Calculated properties

When I (Cmce) is measured, a = 4.78, c = 9.77 Å (on the paper's own axes). orthorhombic elemental iodine was studied in RPBE (remark: it relaxed far from the starting structure), where its a equals 10.990 Å, its unit-cell parameter b equals 5.023 Å and its cell length c equals 9.945 Å. Cs₂W₃O₉(TeO₃) [P6₃] was studied in revPBE+D3, where its heat of formation equals -1.9 eV per atom. Measurements on PrScO3 (Pnma) find a = 5.78, b = 8.024, c = 5.607 Å (orthorhombic perovskite, Pnma setting, powder X-ray diffraction, on the paper's own axes). Within r2SCANh, perovskite praseodymium scandium oxide is found to have an a of 5.803 Å, a unit-cell parameter b of 8.040 Å and a cell length c of 5.609 Å. In the lab, SnTe (Fm-3m) shows a band gap of 0.3 eV (0 K). rock-salt tin monotelluride (with r2SCAN cell and atomic positions) was studied in LC-ωPBE, where its calculated VBM–CBM gap equals 3.5 eV. Within rev-vdW-DF2, CaFeSi2O6 [C2/c] is found to have a calculated lowest direct bandgap of 0.25 eV. In experiments on AgNbO3 (Pbcm), a = 5.546, b = 5.603, c = 15.636 Å (292 K, diffraction, on the paper's own axes). orthorhombic perovskite silver niobium oxide [Pbcm] was studied in BLYP, where its a equals 5.747 Å, its unit-cell parameter b equals 5.811 Å and its cell length c equals 15.777 Å. Experimentally, YMg (Pm-3m) has a C44 of 39 GPa. CsCl-type YMg was studied in DFT-HSE06, where its C33 equals 60.9 GPa, its C44 equals 45.4 GPa and its C66 equals 45.4 GPa. Mg3Cd [P63/mmc] was studied in r2SCANh, where its mean atomic volume equals 21 Å^3/atom. Experimentally, TiRh3 (Pm-3m) has a volume of 13.96 Å³/atom (diffraction). Within vdW-DF2, L12 TiRh₃ is found to have a mean atomic volume of 15 Å^3/atom. In experiments on BaMoO4 (I41/a), a = 5.57, c = 12.786 Å (tetragonal). scheelite-type barium molybdate(VI) was studied in DFT-r2SCAN, where its a equals 5.631 Å and its cell length c equals 12.815 Å. Ba₂ZnSi₂O₇ [C2/c] was studied in DFT (LDA), where its calculated VBM–CBM gap equals 4.3 eV. In experiments on RbF (Fm-3m), the longitudinal speed of sound is 3.42 km/s (rock salt, polycrystal), the transverse speed of sound is 1.828 km/s (rock salt, 295 K, Hill average of single-crystal constants, ultrasonic pulse) and the Debye temperature is 222 K (rocksalt, from elastic constants, zero-temperature value from experimental elastic constants). Within revTPSS, rock-salt rubidium fluoride is found to have a longitudinal velocity of sound of 3.37 km/s, a shear-wave speed of 1.92 km/s and a characteristic Debye temperature Θ of 221 K. Within DFT-r2SCAN, CoP3 [Im-3] is found to have a C33 of 344 GPa, a C44 of 125 GPa and a C66 of 125 GPa. Within RPBE, lithium metagermanate [Cmc2₁] is found to have a C33 of 118 GPa, a C44 of 49.2 GPa and a C66 of 34.7 GPa. In experiments on Zr2SnC (P63/mmc), a = 3.35, c = 14.57 Å (MAX phase). zirconium tin carbide MAX phase was studied in LAK, where its a equals 3.416 Å and its cell length c equals 14.773 Å. As measured, Sr2MgSi2O7 (P-421m) has an optical gap of 7.0 eV (roughly, between 10 K and room temperature, from the excitation spectra of Eu²⁺). melilite-type distrontium magnesium disilicate was studied in rev-vdW-DF2, where its calculated VBM–CBM gap equals 4.5 eV. orthorhombic zinc monoantimonide was studied in r2SCAN0, where its C33 equals 106 GPa, its C44 equals 25.4 GPa and its C66 equals 41.6 GPa. As measured, Ba2BiInS5 (Cmc21) has a volume of 27.36 Å³/atom (293 K, diffraction). Within DFT-PBEsol, Ba₂BiInS₅ [Cmc2₁] is found to have a mean atomic volume of 26 Å^3/atom. When LaPO4 (P21/c) is measured, the optical gap is 8.0 eV (host exciton creation energy near 10 K). monazite lanthanum orthophosphate (with r2SCAN cell and atomic positions) was studied in LAK, where its calculated VBM–CBM gap equals 5.7 eV. Experiment gives AuSn (P63/mmc) a formation enthalpy of -30.5 kJ/mol (at 273 K, by metal solution calorimetry). delta-AuSn was studied in PBE0, where its heat of formation equals -0.1 eV per atom. Ti₃GeC₂ MAX phase was studied in revPBE+D3 (remark: the same as without the splitting, since it is a metal in revPBE+D3), where its highest zone-centre mode frequency (LO/TO splitting included) equals 699 cm⁻¹. As measured, ZnCr2Se4 (Fd-3m) has an optical gap of 1.28 eV (at room temperature, by optical measurement, on a single crystal). Within PBE0, spinel ZnCr₂Se₄ (with r2SCAN cell and atomic positions) is found to have a calculated VBM–CBM gap of 1.8 eV. Cs2Hg3I8 [Cm] was studied in r2SCAN+D4, where its calculated VBM–CBM gap equals 2.1 eV. Experiment gives HgSe (F-43m) a volume of 28.07 Å³/atom (diffraction). tiemannite (mercuric selenide) was studied in revPBE+D3, where its mean atomic volume equals 29 Å^3/atom.